DFT results

LDA gives CrAgSe2 (space group R3m) (magnetic moments reversed on every other (10-11) plane) (remark: doubtful: it includes the strain energy of another functional's geometry) a ΔE vs. ferromagnetic start of 22.94 meV per Cr atom.
HSE06@PBE gives ordered Al1.5Ga0.5O3 (space group R3) (biaxially strained by +2% in the (0001) plane) a calculated minimum direct energy gap of 6.124 eV. Experimentally, Al1.5Ga0.5O3 (alloy, R-3c) has a band gap of 7.88 eV (film, XPS energy-loss onset).
PBE gives In2Au (space group R3m) a N(E) within ~0.2 eV of EF of 0.441 states/eV per atom and a Fermi velocity averaged over the Fermi surface of 10.61 10⁵ m/s.
rVV10 gives Si2C3 (space group R-3m) a calculated energy band gap of 0.00 eV.
MACE-MPA-0 (machine-learned potential) gives Pb2BiTaO6 (space group P4/mmm) a cell volume per atom of 15.6 Å³ per atom.
r2SCAN gives AgAsSe2 (space group R-3m) (remark: doubtful: it includes the strain energy of another functional's geometry) a formation energy from the elements of -0.08 eV/atom. Experiment gives AgAsSe2 (phase not stated) a formation enthalpy of -54.4 kJ/mol (298 K, EMF).
PET-OMAD-S (machine-learned potential) gives HgPbS2 (space group R-3m) (pressure: 6 GPa) a lowest zone-centre optic mode frequency (negative when imaginary) of 69.93 cm^-1.
PBE predicts that Fe2O3 (space group R-3c) (+2% uniaxial strain along [11-20], other dimensions held) has a N(E) within ~0.2 eV of EF of 0.783 states/eV per atom, an electron spin polarization in an energy window around EF of -96.15 %, a highest spin magnetic moment among all atomic sites of 0.950 μB, a strain energy per atom of 2.798 meV/atom and a σ (uniaxial, tension positive) of 6.220 GPa. In the lab, unstrained Fe2O3 (α, corundum, R-3c) shows an ordered moment of 5 μB (for Fe).
MACE-MPA-0 (machine-learned potential) predicts that HgMg6S7 (space group R-3m) (remark: without LO-TO splitting) has an ω_max(Γ) of 388 cm^-1.
PBEsol predicts that β-MoGe2 (space group I4/mmm) has a cell volume per atom of 15.0 Å³ per atom. Experimentally, MoGe2 (Pnma) has a volume of 15.65 Å³/atom (diffraction).
HSE06@PBE predicts that Mg2GeO4 (space group P-3m1) has a calculated energy band gap of 5.41 eV. In experiments on Mg2GeO4 (spinel, Fd-3m), the optical gap is 5.1 eV (film, spectroscopic ellipsometry).
LDA predicts that AgIn2Au (space group Cmmm) has a cell volume per atom of 20.0 Å³ per atom.